Calculated properties

Calculations on CaY5P2S4 in C2/m with r²SCAN, from the optical spectrum yield a Drude plasma energy ħω_p of 4.60 eV.

With r²SCAN, from the optical spectrum, we obtain for RbK3Mg2Sb2 (rubidium potassium magnesium antimonide) in P4mm a Drude plasma energy ħω_p of 1.51 eV.

With r²SCAN, from the optical spectrum, we obtain for intermetallic BaAg in Cmcm a Drude plasma energy ħω_p of 3.76 eV.

Calculations on MnFeAl4N6 (manganese iron aluminum nitride) in R3m with r²SCAN, from the optical spectrum yield a Drude plasma energy ħω_p of 1.27 eV.

Calculations on Ba5C24F8 in P-3 with r²SCAN, from the optical spectrum yield a Drude plasma energy ħω_p of 2.75 eV.

Calculations on hexagonal MgB2 (wavelength: 633, thickness: 10) with r²SCAN, from the optical spectrum yield a Drude plasma energy ħω_p of 7.10 eV. Experimentally, it has a plasma energy of 6.3 eV (roughly, along c, from the spectral weight below 1.7 eV, at room temperature, by ellipsometry and reflectivity, on a single crystal).

With r²SCAN, from the optical spectrum, we obtain for L12 LuAl3 a Drude plasma energy ħω_p of 6.20 eV.

With r²SCAN, from the optical spectrum, we obtain for hexagonal WC in P-6m2 a Drude plasma energy ħω_p of 3.14 eV.

With r²SCAN, from the optical spectrum, we obtain for In4S5 (indium sulfide) in I4/m (wavelength: 633, thickness: 10) a Drude plasma energy ħω_p of 3.88 eV.

Calculations on In7 S7 Se2 in P3m1 with r²SCAN+rVV10, from the optical spectrum yield a Drude plasma energy ħω_p of 2.17 eV.

Calculations on CaTm5MgS8 (calcium thulium magnesium sulfide) in Immm with r²SCAN, from the optical spectrum yield a Drude plasma energy ħω_p of 4.15 eV.

Calculations on Ca2 N1 Nd2 O3 in R-3m with r²SCAN, from the optical spectrum yield a Drude plasma energy ħω_p of 3.59 eV.